NiAs-type chromium(II) selenide, +1.8% shear deformation between [1-100] and [0001]
functional: GGA-PBE
remark: not the ground state
theoretical band gap E$_{g}$: 0.00 eV

ordered CdSe$_{0.5}$S$_{0.25}$Te$_{0.25}$ (No. 25), under uniaxial strain of +1.5% in the [100] direction
functional: r²SCAN+D3(BJ)
theoretical band gap E$_{g}$: 0.89 eV

InSbOF$_{5}$ (No. 12), +2.25% shear deformation between [001] and [010]
functional: GGA-PBEsol
theoretical band gap E$_{g}$: 0.58 eV

barium orthostannate (Ba$_{2}$SnO$_{4}$) (No. 62), under 6 GPa pressure
functional: RPBE+D3
theoretical band gap E$_{g}$: 3.10 eV

Y2MnNiO6 (P-6m2)
functional: HSE
theoretical band gap E$_{g}$: 0.00 eV
measured: Y2MnNiO6 (monoclinic B-site ordered double perovskite, P21/c): band gap = 1.68 eV (ceramic, UV-visible absorption)

tin diiodide (SnI$_{2}$) (No. 136)
functional: HSE
theoretical band gap E$_{g}$: 1.76 eV
measured: SnI2 (C2/m): optical gap = 2.57 eV (the direct exciton band, at 13 K, by polarised reflectivity, on a single crystal)

ordered Hf$_{0.25}$Ti$_{0.75}$O$_{2}$ (No. 47), under uniaxial strain of +1.6% in the [010] direction
functional: optB86b-vdW
theoretical band gap E$_{g}$: 1.76 eV

cubic CaRuO3 (Pm-3m)
functional: optB88-vdW
theoretical band gap E$_{g}$: 0.00 eV
measured: CaRuO3 (Pnma): band gap = 0 eV (a metal, no gap)

rock-salt rubidium chloride
functional: GW (G₀W₀@PBE)
theoretical band gap E$_{g}$: 7.84 eV
measured: band gap = 8.3 eV

AlIn2GaO6 (R3)
functional: PBE+D3(BJ)
theoretical band gap E$_{g}$: 1.98 eV

ordered SrZr$_{0.5}$Ti$_{0.5}$O$_{3}$ (No. 53), fixed Sr$_{2}$HfZrO$_{6}$ cell
functional: GGA-PBE
theoretical band gap E$_{g}$: 1.93 eV

InGaO$_{3}$ (No. 194), under biaxial strain of +1.6% in the (0001) plane, other dimensions fixed
functional: LDA
theoretical band gap E$_{g}$: 1.47 eV
measured: unstrained InGaO3 (β-Ga2O3 type, C2/m): band gap = 3.3 eV (approximate)

LaSb3O9 (C2221)
functional: PBE0@PBE
theoretical band gap E$_{g}$: 4.10 eV

ordered InSe$_{0.5}$S$_{0.5}$, 2D form, in-plane ε$_{xx}$ = ε$_{yy}$ = +1%
functional: optB88-vdW
theoretical band gap E$_{g}$: 1.37 eV

BiSbSe$_{3}$, 2D form
functional: GGA-PBE
theoretical band gap E$_{g}$: 0.63 eV

Fe3SnSi (R3m), +1% biaxial strain in the (0001) plane
functional: GGA-PBE
theoretical band gap E$_{g}$: 0.00 eV

yttrium niobate (YNbO$_{4}$) (No. 13), under biaxial strain of +2% in the (010) plane, other dimensions fixed
functional: r²SCAN
theoretical band gap E$_{g}$: 3.81 eV
measured: unstrained YNbO4 (monoclinic fergusonite, C2/c): band gap = 4.55 eV (powder, UV-vis diffuse reflectance)

hexagonal BaVSe$_{3}$ (No. 194), alternating spin-up and spin-down (0001) planes
functional: MS2
theoretical band gap E$_{g}$: 0.00 eV

cubic cesium tin tribromide, under uniaxial strain of -1% in the [110] direction
functional: HSE06@PBE
theoretical band gap E$_{g}$: 1.21 eV

SrHgBr3 (R3c)
functional: HSE
theoretical band gap E$_{g}$: 0.00 eV

sulphur (S) (No. 154)
functional: r²SCAN
theoretical band gap E$_{g}$: 2.48 eV
measured: S (orthorhombic, Fddd): band gap = 2.6 eV

PbSnTe$_{2}$ (No. 51), -0.5% isotropic strain within the (001) plane
functional: optB88-vdW
theoretical band gap E$_{g}$: 0.00 eV

AlB$_{3}$N$_{4}$ (No. 25), under 6 GPa pressure
functional: GFN1-xTB (tight binding)
theoretical band gap E$_{g}$: 1.44 eV

BeCo$_{2}$O$_{3}$ (No. 44)
functional: WC
remark: doubtful: the gap is so narrow that the bands may be crossed or inverted
theoretical band gap E$_{g}$: 0.06 eV